Formula & Space group & Case & Theory & Remark & Result & expt. \\
\hline
ordered Ge0.7Si0.3 & No. 160 & under biaxial strain of +3% in the (0001) plane, other dimensions fixed & GFN1-xTB (tight binding) & - & energy relative to the unstrained cell 20.86 meV/atom; mean in-plane stress, positive in tension 4.257 GPa & - \\
TaIr3 & Pm-3m & on the lattice of FeIr3 & r2SCAN+rVV10 & - & bulk modulus 493 GPa & - \\
Cr2TiS4 & No. 12 & +2% uniaxial deformation along [001] & HSE06 & - & net magnetic moment 0.86 μB/atom & - \\
ZrNi4In & No. 216 & - & AM05 & - & density of states within about 0.2 eV of the Fermi level 0.859 states/eV per atom & - \\
Al5P4As & I-4 & - & GFN1-xTB (tight binding) & - & elastic constant C44 48.72 GPa & - \\
Mg3Be3Zn2S8 & No. 12 & - & PBE & - & formation energy -0.84 eV/atom & - \\
ZrPtSe4 & - & sheet & PBEsol & - & lattice constant a 3.718 Å; lattice constant b 6.042 Å; mean distance to the nearest neighbour 2.562 Å; height between the outermost atoms 3.234 Å & - \\
pyrite-type CdS2 & - & - & PBE & - & Poisson's ratio (Hill average) 0.332; longitudinal speed of sound in a polycrystal 4.398 km/s; transverse speed of sound in a polycrystal 2.205 km/s; elastic Debye temperature 263.2 K & - \\
KFeSe2 & No. 15 & - & PBEsol & - & calculated smallest direct gap 0.501 eV & - \\
WMoS2Te2 & No. 156 & biaxial ε_∥ = -1.5%, (0001) plane & SevenNet-0+D3(BJ) (machine-learned potential) & - & energy relative to the unstrained cell 5.668 meV/atom; mean in-plane stress, positive in tension -3.157 GPa & - \\
CoNiSi2 & No. 4 & - & PET-OMat-S (machine-learned potential) & - & formation energy -0.52 eV/atom & - \\
SrCuOS & No. 6 & -3% uniaxial deformation along [100] & r2SCAN & - & density of states within about 0.2 eV of the Fermi level 0.302 states/eV per atom & - \\
Na3HI2 & No. 123 & - & PET-OMat-S+D3(BJ) (machine-learned potential) & - & volume 30.7 Å³/atom & - \\
ordered WSe1.5Te0.5 & No. 156 & - & HSE06@PBE & - & calculated band gap 0.96 eV & - \\
Zn4Ta2O9 & No. 165 & biaxial ε_∥ = +1%, (10-10) plane & SevenNet-l3i5+D3(BJ) (machine-learned potential) & - & volume 11.3 Å³/atom & - \\
Hf2Mo2C3N & No. 160 & - & PET-MAD-S 1.6 (machine-learned potential) & - & shear modulus (Hill average) 127.3 GPa; Young's modulus (Hill average) 328.8 GPa; elastic constant C11 440.3 GPa; elastic constant C12 180.1 GPa; elastic constant C13 185.1 GPa; elastic constant C33 391.2 GPa & - \\
Na2Mn3VO8 & R-3m & - & PBEsol & - & volume 10.7 Å³/atom & - \\
PbSnSTe & Pmm2 & - & LDA & doubtful: it includes the strain energy of another functional's geometry & formation energy -0.33 eV/atom & - \\
HfTiWC & P-6m2 & - & PW91 & - & formation energy -0.22 eV/atom & - \\
HfGe2SiO8 & No. 6 & biaxial ε_∥ = +0.8%, (001) plane & PBEsol & - & volume 9.8 Å³/atom & - \\
TiCrN2 & No. 156 & - & PET-OMat-S (machine-learned potential) & - & bulk modulus 233 GPa & - \\
SnSi5C6 & No. 156 & - & PBE & - & lowest optical phonon at the zone centre (negative if imaginary) 90.19 cm⁻¹ & - \\
wurtzite Si0.5Ge0.5 & No. 186 & - & r2SCAN & - & lowest optical phonon at the zone centre (negative if imaginary) 77.78 cm⁻¹ & - \\
ordered Sn0.5Ge0.5 & No. 186 & -1.6% uniaxial deformation along [11-20] & LDA & - & energy relative to the unstrained cell 2.275 meV/atom; uniaxial stress, positive in tension -1.673 GPa & - \\
ordered In0.5Al0.5P & No. 160 & biaxial ε_∥ = -2%, (0001) plane & HSE03 & - & calculated smallest direct gap 1.785 eV & In0.5Al0.5P (zincblende random alloy, F-43m): smallest direct gap 2.6 eV (film, low-temperature optical absorption) \\
rutile-type WO2 & - & - & PBEsol & - & density of states within about 0.2 eV of the Fermi level 0.287 states/eV per atom & - \\
GeSi3C3Sn & No. 156 & - & PET-OMat-S (machine-learned potential) & - & shear modulus (Hill average) 78.86 GPa; Young's modulus (Hill average) 196.6 GPa; elastic constant C11 216.4 GPa; elastic constant C12 68.05 GPa; elastic constant C13 77.59 GPa; elastic constant C33 298.0 GPa & - \\
ScGaO3 & No. 62 & - & HSE06 & - & calculated band gap 5.74 eV & - \\
cubic Sr2CdWO6 & - & - & r2SCAN & - & formation energy -2.57 eV/atom & - \\
PtCoO2 & R-3m & at 3 GPa & PBEsol & - & change in volume -1.109 % & - \\
Ge2SbBiTe5 & No. 156 & - & rSCAN & doubtful: it includes the strain energy of another functional's geometry & formation energy -0.10 eV/atom & - \\
In7AlP7As & Pm & +1.5% biaxial strain in the (001) plane & PBEsol & - & mean electron effective mass 0.05 m_e & - \\